vdW-DF3-opt2 run on ZrSnS3 in Pnma finished: lattice constant a = 9.211 Å, lattice constant b = 3.723 Å, lattice constant c = 13.735 Å [experiment: a = 9.188, b = 3.717, c = 13.839 Å (295 K, diffraction, on the paper's own axes)]
HSE06+D3 run on GdPt in Pnma finished: lattice constant a = 6.912 Å, lattice constant b = 4.500 Å, lattice constant c = 5.511 Å [experiment: a = 7.164, b = 4.458, c = 5.574 Å (diffraction, on the paper's own axes)]
PBE+D3 run on Pb5S2I6 in C2/m finished: calculated least direct gap = 1.76 eV [experiment: optical gap = 2.0 eV (approximate value, reflection spectra)]
r²SCAN run on D022 VNi3 finished: volume = 10.8 Å³ per atom [experiment: volume = 11.31 Å³/atom (diffraction)]
r²SCAN0 run on aluminum finished: lattice constant a = 3.984 Å [experiment: a = 4.05 Å (99.971% purity)]
PBE0 run on vacancy-ordered double perovskite cesium tellurium iodide finished: calculated band gap = 2.65 eV [experiment: optical gap = 1.59 eV (UV-vis reflectance)]
r²SCAN run on BaCuSeF in P4/nmm finished: lattice constant a = 4.221 Å, lattice constant c = 9.170 Å [experiment: a = 4.239, c = 9.122 Å]
r²SCAN+rVV10 run on zircon-type ZrSiO4 finished: formation energy = -3.48 eV per atom [experiment: formation enthalpy = -2033.4 kJ/mol (zircon)]
AM05 run on cerium hexaboride in Pm-3m finished: bulk modulus = 179 GPa [experiment: bulk modulus = 166 GPa (CaB6 type)]
G₀W₀@r²SCAN, plus r²SCAN's shift by spin-orbit coupling run on spinel ZnSc2S4, on the r2SCAN structure finished: calculated least direct gap = 2.04 eV [experiment: band gap = 2.07 eV (powder, diffuse reflectance)]
vdW-DF3-opt2 run on Mg2Si in Fm-3m finished: TO phonon at Γ = 276 cm⁻¹ [experiment: zone-centre TO phonon = 267 cm⁻¹ (fluorite, infrared-active F1u mode)]
AM05 run on LaPdBi in F-43m finished: volume = 26.7 Å³ per atom
DD-r²SCANH with spin-orbit coupling run on LuCd4O(BO3)3 in Cm, on the r2SCAN structure finished: calculated band gap = 5.08 eV
LDA, Reuss's bound, as under hydrostatic pressure run on Al2W3O12 in Pbcn finished: bulk modulus = 45 GPa
HSE run on Cd4As2Br3 in Pa-3, on the r2SCAN+rVV10 structure finished: calculated band gap = 1.88 eV
r²SCAN0 run on CaTiSiO5 in C2/c finished: elastic constant C33 = 277 GPa, elastic constant C44 = 57.8 GPa, elastic constant C66 = 78.4 GPa